Calculated properties

compound  space group  system  functional  remark  net magnetization [μB/atom]  experimental value
CoFe2O4 (cobalt ferrite)  Fd-3m  +0.5% biaxial strain in the (001) plane  GGA-PBE  -  0.7  unstrained CoFe2O4 (inverse spinel, Fd-3m): saturation moment per atom 0.529 μB (extrapolated to 0 K)
FeCl2 (ferrous chloride)  C2/m  -1.5% biaxial strain in the (001) plane  GGA-PBEsol  not the ground state  0.0  unstrained FeCl2 (R-3m): saturation moment per atom 1.467 μB (single crystal, in a saturating field, 4.2 K, saturation magnetisation above the metamagnetic transition)
VFeP2S6  C2  -1% biaxial strain in the (001) plane  LDA  -  0.1  -
NiPdCoRu  Pmmm  +3% biaxial strain in the (001) plane  GGA-PBE  -  1.1  -
W2VTaS8  Pmm2  on the lattice of TaNbW2S8  LDA  -  0.0  -
Co6GeSi5  Pmm2  -1.5% uniaxial strain along [001]  GGA-PBE  -  0.2  -
V4Cu3CaO12  C2/m  -  PBE+U  -  0.0  -
Pd3Co5Si2Ge2  Pmm2  -  GGA-PBE  -  0.1  -
Mn2CoFe2  I4mm  -  LDA  -  1.8  -
Cu2Co3Ni3  P4mm  -  GGA-PBEsol  -  0.8  -
Mn3Co6Ga2Ge  P-3m1  -4.5% uniaxial strain along [11-20]  GGA-PBE  doubtful  1.1  -
Mn2Co2N  Cmmm  +4.5% shear strain between [010] and [100]  HSE  -  1.8  -
SnRuSr2O6  P4/mbm  -  GGA-PBE  -  0.2  -
MoTeO4  Cmmm  -  GGA-PBEsol  -  0.3  -
NiPt2Pd  Pmmm  -1.2% uniaxial strain along [010]  GGA-PBE  -  0.4  -
GaCoCr2  Fm-3m  at 1.5 GPa  RPBE  -  1.5  -
NiMnInAl  P4/mmm  +3% biaxial strain in the (001) plane  r²SCAN  -  0.8  -
IrCo  P4mm  -  r²SCAN  -  1.1  -
CoFeNbSi  F-43m  -1.5% uniaxial strain along [110]  GGA-PBEsol  -  0.5  -
LaPrCl6  P-6  +2.4% biaxial strain in the (0001) plane, other dimensions held  HSE  -  0.2  -
Ni2CoMn  Pmmm  +1.5% biaxial strain in the (010) plane  GGA-PBE  -  0.0  -
AgCo  Cmmm  -  revTPSS  -  0.9  -
VP2O7  P21  -  PBE+U  -  0.1  -
RhCo  R-3m  -  GGA-PBE  -  1.2  -
Fe4HfY  F-43m  -  GGA-PBE  -  1.0  -
B2 CoFe  Pm-3m  -1% uniaxial strain along [110]  RPBE  -  2.3  unstrained CoFe (Pm-3m): saturation moment per atom 2.42 μB (ordered alloy)
AlCo2Ti  P4/mmm  -  RPBE  -  0.2  AlCo2Ti (L2_1, Fm-3m): saturation moment per atom 0.177 μB
NiNa3KO3  Cc  -  r²SCAN  -  0.2  -
TaFeS4  P-6m2  +1.5% biaxial strain in the (0001) plane  PBE+D3(BJ)  -  0.2  -
Ca2RuO4 (dicalcium ruthenate)  Cmce  +2% biaxial strain in the (001) plane  GGA-PBEsol  -  0.2  -
CrBr3 (chromium tribromide)  -  2D sheet, +0.5% biaxial strain in its plane  r²SCAN+rVV10  -  0.8  -
BiFeO3  R3c  -  r²SCAN  -  0.8  BiFeO3 (perovskite): saturation moment per atom 0.01 μB (in a saturating field, 5 K, weak ferromagnetism of canted antiferromagnet, epitaxial film, SQUID magnetometry)